DFT results

trigonal Ga2NAs (No. 156), +3% shear strain between [11-20] and [1-100]
functional: DFT-PBE
mean distance to the nearest neighbour: 2.135 Å
shortest distance from Ga to its first shell of neighbours: 1.964 Å
longest distance from Ga to its first shell of neighbours: 2.447 Å

marcasite FeTe2
functional: DFT-PBEsol
volume: 21 Å³ per atom
measured: volume = 21.44 Å³/atom (diffraction)

TiNbRh4 (F-43m)
functional: MACE-MPA-0 (machine-learned potential)
remark: without LO-TO splitting
top optical phonon: 330 cm⁻¹

tetragonal PbZnSe2 (No. 140)
functional: MS2
remark: doubtful: it includes the strain energy of another functional's geometry
energy of formation: -0.5 eV per atom